formula, symmetry, system, method, remark, result, experiment
RuBaAs, #129, biaxially strained by +2% in the (001) plane, PET-OMat-S (machine-learned potential), without LO-TO splitting, ω_max(Γ) 239 cm⁻¹, -
L12 Ni3Ti, -, -, DFT (LDA), without LO-TO splitting, ω_max(Γ) 288 cm⁻¹, -
LiCd2AlO4, I-42m, -, DFT (r2SCAN), -, static k value 8.6, -
antimony selenide iodide (SbSeI), #186, -, rev-vdW-DF2, -, mean atomic volume 33.1 Å3/atom, SbSeI (Pnma): volume = 31.15 Å³/atom (diffraction)
Hf4SiP, #97, -, DFT-PBEsol, -, mean atomic volume 17.7 Å3/atom, -
AlCaNO, #26, -, r2SCAN+D3(BJ)-ATM, -, hole effective mass (harmonic mean over directions) 1.211 m_e, -
Ga2InPAs2, #44, -, AM05, -, calculated min. direct gap 0.306 eV, -
Zn2MgSrGe2, #164, biaxially strained by -1.6% in the (0001) plane, DFT (r2SCAN), -, lowest zone-center optical phonon frequency (negative if imaginary) 54.83 cm⁻¹, -
ScZr, #51, (1+1) SL, DFT-PBEsol, -, "N(E) within ~0.4 eV of E_F 1.325 states/eV per atom; direction-averaged ω_p 3.432 eV; product of resistivity and electron mean free path, averaged over directions 11.67 10⁻¹⁶ Ω m²", -
MgLaNi2Bi2, P-3m1, -, hybrid DFT (HSE06), without LO-TO splitting, ω_max(Γ) 230 cm⁻¹, -
InSrSiH, #156, -, DFT-PBEsol, -, stiffness matrix element C13 22.81 GPa; stiffness matrix element C33 53.07 GPa; stiffness matrix element C44 36.30 GPa; VRH Poisson's ratio 0.204; longitudinal wave speed c_L in a polycrystal 4.516 km/s; v_t (polycrystal) 2.753 km/s, -
sodium sulfhydrate (NaHS), #87, biaxially strained by -2.4% in the (001) plane, PBE0, -, calculated min. direct gap 4.711 eV, -